[DFT-LDA] MnMo in Pm-3m: density of states within about 0.2 eV of the Fermi level = 1.466 states/eV per atom, mean Fermi velocity = 3.388 10⁵ m/s, shear modulus (Hill average) = 68.69 GPa, Young's modulus (Hill average) = 191.6 GPa, elastic constant C11 = 365.4 GPa, elastic constant C12 = 272.4 GPa
[r²SCAN+rVV10] W7Mo in C2/m: density of states within about 0.2 eV of the Fermi level = 0.427 states/eV per atom
[DFT-LDA] TiS2 in P-3m1: density of states within about 0.2 eV of the Fermi level = 0.211 states/eV per atom, mean Fermi velocity = 3.581 10⁵ m/s
[DFT (PBEsol)] Pt2MnGa in Fm-3m: density of states within about 0.2 eV of the Fermi level = 0.506 states/eV per atom, mean Fermi velocity = 6.196 10⁵ m/s, spin polarisation near the Fermi level = -17.58 %, largest spin moment on one atom = 3.592 μB
[DFT (PBE)] ZrHfCN in R3m: density of states within about 0.2 eV of the Fermi level = 0.238 states/eV per atom, mean Fermi velocity = 8.480 10⁵ m/s
[BLYP] Pb2NBr in R-3m: density of states within about 0.2 eV of the Fermi level = 0.107 states/eV per atom
[rSCAN] Hf2MnNi in P4/mmm, cell parameters taken from Hf2RuNi: density of states within about 0.2 eV of the Fermi level = 0.605 states/eV per atom, mean Fermi velocity = 4.030 10⁵ m/s
[DFT (PBEsol)] MnSTe in P-6m2, on the lattice of ReSTe: density of states within about 0.2 eV of the Fermi level = 0.729 states/eV per atom, spin polarisation near the Fermi level = 17.29 %, largest spin moment on one atom = 2.118 μB
[DFT (PBE)] BaCaV2O6 in P4/mmm, antiferromagnetic order between adjacent (001) planes: density of states within about 0.2 eV of the Fermi level = 0.352 states/eV per atom, energy relative to the ferromagnetic start = 3.17 meV per V atom
[r²SCAN+rVV10] NbWS2Se2, atomically thin sheet, isotropic in-plane strain of +0.75%: density of states within about 0.2 eV of the Fermi level = 0.451 states/eV per atom
[r2SCAN meta-GGA] NaCd in Pmmn, uniaxially strained by -2.4% along [100]: density of states within about 0.2 eV of the Fermi level = 0.365 states/eV per atom
[DFT (PBE)] PtAl3 in R-3m: density of states within about 0.2 eV of the Fermi level = 0.323 states/eV per atom, mean Fermi velocity = 6.228 10⁵ m/s
[r2SCAN meta-GGA] Co3Ni4Cu3 in P3m1, (0001) plane strained biaxially by +1%: density of states within about 0.2 eV of the Fermi level = 0.756 states/eV per atom, spin polarisation near the Fermi level = -59.34 %, largest spin moment on one atom = 2.026 μB, energy relative to the unstrained cell = 3.087 meV/atom, mean in-plane stress, positive in tension = 4.295 GPa
[DFT (PBE)] W3GeSi5 in Fmm2, uniaxially strained by -1% along [001] (remark: doubtful): density of states within about 0.2 eV of the Fermi level = 0.097 states/eV per atom
[r2SCAN meta-GGA] IrCoAl2 in P4/mmm, uniaxially strained by +2.4% along [100]: density of states within about 0.2 eV of the Fermi level = 0.197 states/eV per atom, mean Fermi velocity = 6.887 10⁵ m/s, spin polarisation near the Fermi level = 35.52 %, largest spin moment on one atom = 0.632 μB
[DFT-LDA] TaAl in Pm-3m: density of states within about 0.2 eV of the Fermi level = 0.949 states/eV per atom, mean Fermi velocity = 4.424 10⁵ m/s, energy relative to the CuPt type structure = 149.6 meV/atom
[PW91] CoPt in Pm-3m: density of states within about 0.2 eV of the Fermi level = 1.774 states/eV per atom, mean Fermi velocity = 2.254 10⁵ m/s, spin polarisation near the Fermi level = -85.01 %, largest spin moment on one atom = 1.920 μB; vs measured: CoPt (P4/mmm): ordered moment = 1.7 μB (powder, for Co, neutron diffraction)
[DFT (PBE)] VGeO4 in Cmmm: density of states within about 0.2 eV of the Fermi level = 0.459 states/eV per atom, spin polarisation near the Fermi level = 94.18 %, largest spin moment on one atom = 0.973 μB
[DFT (PBE)] Ni2Si in Fm-3m, cell parameters taken from Pd2Si: density of states within about 0.2 eV of the Fermi level = 0.867 states/eV per atom, mean Fermi velocity = 3.867 10⁵ m/s, elastic constant C11 = 40.76 GPa, elastic constant C12 = 51.46 GPa, elastic constant C44 = 34.57 GPa, largest spin moment on one atom = 0.000 μB
[DFT (PBE)] NaLiNbSe2 in P3m1: density of states within about 0.2 eV of the Fermi level = 0.462 states/eV per atom
[optB88-vdW] Ba2ZrRuO6 in I4/mmm, cell parameters taken from Sr2ZrRuO6: density of states within about 0.2 eV of the Fermi level = 0.262 states/eV per atom, spin polarisation near the Fermi level = -85.34 %, largest spin moment on one atom = 1.319 μB
[DFT (PBEsol)] LuDyFe4 in F-43m, +2.4% equibiaxial strain in (001), other strain components zero: density of states within about 0.2 eV of the Fermi level = 2.152 states/eV per atom, spin polarisation near the Fermi level = 52.51 %, largest spin moment on one atom = 5.025 μB, energy relative to the unstrained cell = 13.36 meV/atom, mean in-plane stress, positive in tension = 5.892 GPa
[DFT (PBEsol)] Pd2Cu2InSnBi2 in P3m1: density of states within about 0.2 eV of the Fermi level = 0.353 states/eV per atom
[AM05] TaReMo2P4 in Pmm2, (001) plane strained biaxially by +2%: density of states within about 0.2 eV of the Fermi level = 0.433 states/eV per atom
[optB88-vdW] TaW6Mo in R-3m, shear strain of +2.25% between the [0001] and [1-100] directions: density of states within about 0.2 eV of the Fermi level = 0.406 states/eV per atom
[rSCAN] LuHgSn in F-43m, on the lattice of LuAuSn: density of states within about 0.2 eV of the Fermi level = 0.540 states/eV per atom, mean Fermi velocity = 6.645 10⁵ m/s
[DFT (PBEsol)] Ni2BiSb in P-6m2: density of states within about 0.2 eV of the Fermi level = 0.579 states/eV per atom, mean Fermi velocity = 6.070 10⁵ m/s
[BLYP] CoNi3Al4 in R3, cell parameters taken from CoNi3Si4: density of states within about 0.2 eV of the Fermi level = 0.611 states/eV per atom
[DFT (PBE)] InAuPdSn in P3m1: density of states within about 0.2 eV of the Fermi level = 0.523 states/eV per atom, mean Fermi velocity = 7.657 10⁵ m/s
[WC] Fe3Al in Fm-3m: density of states within about 0.2 eV of the Fermi level = 0.891 states/eV per atom, mean Fermi velocity = 2.492 10⁵ m/s, spin polarisation near the Fermi level = -43.52 %, largest spin moment on one atom = 2.359 μB; vs measured: ordered moment = 2.14 μB (ordered bcc, for Fe, Fe site with eight Fe neighbours)
[r2SCAN meta-GGA] TaNb2W4Al in P4/mmm, +3.6% biaxial strain in the (110) plane: density of states within about 0.2 eV of the Fermi level = 0.890 states/eV per atom, energy relative to the unstrained cell = 37.75 meV/atom, mean in-plane stress, positive in tension = 9.383 GPa
[r²SCAN+SOC] MoRu2Al in Fm-3m: density of states within about 0.2 eV of the Fermi level = 0.962 states/eV per atom, mean Fermi velocity = 2.387 10⁵ m/s